Calculated properties

tetra-auricupride (AuCu), uniaxial strain ∥ [100]: -1% by EAM (force field) -> atomic volume 14.1 A^3/atom [measured: unstrained AuCu (P4/mmm): volume = 14.39 Å³/atom (diffraction)]
Ta3Pd (space group Pm-3n) by LDA -> atomic volume 16.5 A^3/atom
zirconium ditelluride (ZrTe2) (space group R-3m, #166), under biaxial strain of -0.5% in the (0001) plane by LDA -> atomic volume 29.7 A^3/atom
Cd4Hg2S3Se2Te (space group C2, #5), 4 GPa by Stillinger-Weber (force field) -> atomic volume 25.6 A^3/atom